We ran r2SCAN meta-GGA on the (0001) surface of Ca23HgSb8(BO3)8 [P3] (remark: may be polar) and found that its E_surf is 0.9 J m-2.

When monoclinic SrAl₂O₄ is calculated with r2SCAN+rVV10, the shear modulus is 49 GPa and the Young's modulus E is 124 GPa.

We ran HSE06 hybrid DFT on rhombohedral ordered Zr₀.₇₅Ti₀.₂₅N [R-3m] and found that its calculated Eg is 0.0 eV.

When hexagonal KAg₃Au₂ [P6/mmm] is calculated with r2SCAN meta-GGA, the V/N is 22 Å^3/atom.

We ran the study of a defect (r2SCAN+rVV10, against HSE06's band edges, with one trapped carrier's self-interaction removed) on Li on Mg's site in zinc-blende MgSe [F-43m] and found that its ΔHf of the defect at EF = E_VBM + Eg/2 in its most favorable growth limit is 0.38 eV.

When lonsdaleite Si is calculated with r2SCAN meta-GGA, the shear modulus is 68 GPa and the Young's modulus E is 165 GPa. Experiment gives Si (Fd-3m) a Young's modulus of 165 GPa. Experiment gives Si (diamond, Fd-3m) a shear modulus of 67 GPa (298 K, in the (111) plane).

When the (100) facet of monoclinic GaAl₅O₉ [C2/m] is calculated with the study of adsorption in HSE06+D4 (starting from r2SCAN's structures), the energy of adsorption of H₂O from the D4-corrected HSE06 hybrid functional is -0.60 eV.

We ran r2SCAN+rVV10 on rhombohedral As₂Te₂S [R-3m] and found that its shear modulus is 23 GPa and its Young's modulus E is 58 GPa.

When cubic Zr₃Ir [Pm-3n] is calculated with r2SCAN meta-GGA, the calculated Eg is 0.0 eV. When Zr3Ir (I-42m) is measured, the band gap is 0 eV (a metal, no gap).

When the (11-22) facet of hexagonal Sc₃WRe₅ [P6₃/mcm] is calculated with r2SCAN meta-GGA, the work function φ is 3.8 eV.

We ran r2SCAN+rVV10 on hexagonal Y₄Si₉ [P-6] and found that its ΔHf is -0.6 eV/atom.

When rhombohedral Ba₂SrTeO₆ [R-3] is calculated with HSE06 hybrid DFT, the calculated Eg is 5.3 eV.

When the (001) surface of CoNi9 [P21] is calculated with r2SCAN meta-GGA (remark: on the CoNi3 side of (001), next to Co and Ni), the Ea(H₂O(g) dissociative adsorption, r2SCAN) is 0.19 eV, the r2SCAN activation energy for dissociation of adsorbed H₂O is 0.72 eV, the r2SCAN transition-state energy for H₂O dissociation is 0.19 eV and the r2SCAN dissociative adsorption energy of H₂O (adjacent fragments) is -1.09 eV.

When triclinic Cs₂C₁₄Te₃ [P1] is calculated with r2SCAN meta-GGA, the V/N is 22 Å^3/atom.

When monoclinic LiAl₅Sb₄Te₂ [C2] is calculated with r2SCAN meta-GGA, the V/N is 30 Å^3/atom.

We ran HSE06 hybrid DFT on rhombohedral Sc₃GaO₆ [R-3] and found that its calculated lowest direct bandgap is 6.37 eV.

When trigonal Hg₃AlAsSF₄ [P3m1] is calculated with r2SCAN+rVV10, the shear modulus is 13 GPa and the Young's modulus E is 36 GPa.

When rhombohedral AgAlF₆ [R-3] is calculated with r2SCAN+rVV10, the net magnetic moment μ is 0.2 μB/atom.

When RhPt2Hg2Ga2 [I4/mmm] is calculated with DFT (PBEsol), the ρ_calc is 15.26 g/cm3, the energy relative to the most stable decomposition products is 91 meV atom⁻¹ and the DOS(EF) is 0.36 per eV per atom.

When TaSe2Br2 [C2/m] is calculated with r2SCAN+D4, the bulk elastic modulus is 25 GPa.

We ran r2SCAN meta-GGA on RbSc2Hf5N8 [R-3m] and found that its particle elongation (Gibbs–Wulff construction) is 1.

We ran HSE06 hybrid DFT on triclinic K₁₂BaY₁₃BiS₂₅ [P1] and found that its calculated Eg is 1.8 eV.

When tetragonal Na₂ZnSiSe₄ [I-42m] is calculated with r2SCAN+rVV10, the shear modulus is 17 GPa and the Young's modulus E is 44 GPa.

When rhombohedral ordered CoGe₀.₅Si₁.₅ [R-3m] is calculated with r2SCAN meta-GGA, the ρ_calc is 5.85 g/cm3, the energy relative to the most stable decomposition products is 75 meV atom⁻¹, the atomization energy per atom is 4.83 eV/atom and the DOS(EF) is 0.34 per eV per atom.

When Ba3Sr4IClF12 [P-6] is calculated with r2SCAN meta-GGA, the ρ_calc is 4.94 g/cm3 and the atomization energy per atom is 5.20 eV/atom.

When orthorhombic CaLaGe₃ [Cmcm] is calculated with DFT (PBEsol), the bulk elastic modulus is 61 GPa.

We ran r2SCAN meta-GGA on γ-Na₂MoO₄ and found that its shear modulus is 15 GPa and its Young's modulus E is 39 GPa.

When monoclinic CsSc₁₆Hf₁₂B₆S₂₄ [P2/m] is calculated with r2SCAN+rVV10, the V/N is 18 Å^3/atom.

We ran r2SCAN meta-GGA on the (10-10) surface of PtTl [P63/mmc] (slab: large) and found that its H adsorption energy (r2SCAN) is -0.54 eV, its S adsorption energy (r2SCAN) is -0.24 eV and its r2SCAN adsorption energy of H relative to that of S is -0.30 eV.

When the (10-10) facet of Ti₂InN MAX phase is calculated with the study of adsorption in HSE06+D4 (starting from r2SCAN's structures), the ΔE_ads of Cl (HSE06-D4) is -2.07 eV.

We ran r2SCAN meta-GGA on cubic Na₂ZnF₄ [Fd-3m] and found that its bulk elastic modulus is 59 GPa.

When monoclinic ordered ZnBeSe₀.₅S₁.₅ [P2₁] is calculated with r2SCAN+rVV10, the ρ_calc is 3.88 g/cm3, the energy relative to the most stable decomposition products is 39 meV atom⁻¹ and the atomization energy per atom is 3.91 eV/atom.